FeLaSiO5 (No. 15); r2SCAN+U; net magnetization: 0.00 μB/atom
PBr6I (No. 113); r2SCAN+D4; enthalpy of formation: -0.29 eV atom⁻¹
RuIrSi2 (P21); r²SCAN; mass density: 10.93 g/cm3; energy relative to competing phases: 111 meV atom⁻¹; energy of cohesion: 6.27 eV atom⁻¹; D(EF): 0.55 per eV per atom
tolbachite (CuCl2); r²SCAN; maximum local magnetic moment: 0.57 μ_B; Js: 0.00 T; energy advantage of parallel spin alignment over the best alternative arrangement: -10.7 meV per magnetic atom [observed: ordered moment 0.5 μB (for Cu, at 2 K, by neutron diffraction, on a powder)]
Hf6IrPbBi (P-6); r²SCAN; mass density: 14.20 g/cm3; energy relative to competing phases: -20 meV atom⁻¹; energy of cohesion: 6.00 eV atom⁻¹; D(EF): 0.58 per eV per atom
GaNiNb (No. 216); r²SCAN; atomic volume: 15.5 Å³/atom
TiUPaO6 (No. 7); GGA-PBE; net magnetization: 0.33 μB/atom
MgSiH3F9 (No. 146); r²SCAN; calculated smallest direct gap: 8.64 eV
SbO5P (No. 15); GGA-PBE; atomic volume: 12.9 Å³/atom [observed: volume 12.35 Å³/atom (diffraction)]
CsI4 (No. 139); HSE; calculated energy gap: 1.27 eV
Fe4La2Sr2O11 (No. 38); r²SCAN; maximum local magnetic moment: 3.71 μ_B; Js: 0.00 T; energy advantage of parallel spin alignment over the best alternative arrangement: -364 meV per magnetic atom
Cu2RbCl3 (No. 36); HSE; calculated energy gap: 2.84 eV
BiBe2Ni4Mn3 (No. 129); r2SCAN+rVV10; maximum local magnetic moment: 3.61 μ_B; Js: 0.00 T; absolute spin polarisation at the Fermi level: 0.0 %; energy advantage of parallel spin alignment over the best alternative arrangement: -174.9 meV per magnetic atom
TaTiRa2O6 (No. 225); HSE; enthalpy of formation: -3.04 eV atom⁻¹
NbFeI6 (No. 2); r2SCAN+U (remark: the magnetic order is undecided); net magnetization: 0.38 μB/atom
Ga4NiLi2 (No. 123); r²SCAN; mass density: 5.47 g/cm3; energy of cohesion: 3.03 eV atom⁻¹; D(EF): 0.27 per eV per atom
monoclinic As2Se3 (P21/c); diffusion Monte Carlo on cohesion (with LDA's fixed nodes); diffusion Monte Carlo cohesive energy: 2.82 eV atom⁻¹ [observed: As2Se3 (phase not stated): cohesive energy 2.93 eV per atom (heats of formation)]
BiHgK (No. 109); LDA; mass density: 7.22 g/cm3; D(EF): 0.286 per eV per atom
Ba2CaMoO6 (Fm-3m); r²SCAN; calculated energy gap: 2.50 eV
Sn2GaCo3 (No. 191); r²SCAN; net magnetization: 0.00 μB/atom
TlCdO2Cl (C2/m); a fit to the RPA's screening (on r2SCAN's bands); screening parameter: 1.30 Å⁻¹
CdNa2Se2 (No. 60); r²SCAN; mass density: 3.90 g/cm3; energy relative to competing phases: 27 meV atom⁻¹; energy of cohesion: 2.72 eV atom⁻¹
Sn2Rb2BrF5 (No. 8); HSE; calculated energy gap: 4.73 eV
Ag2GeS3 (No. 9); HSE; net magnetization: 0.00 μB/atom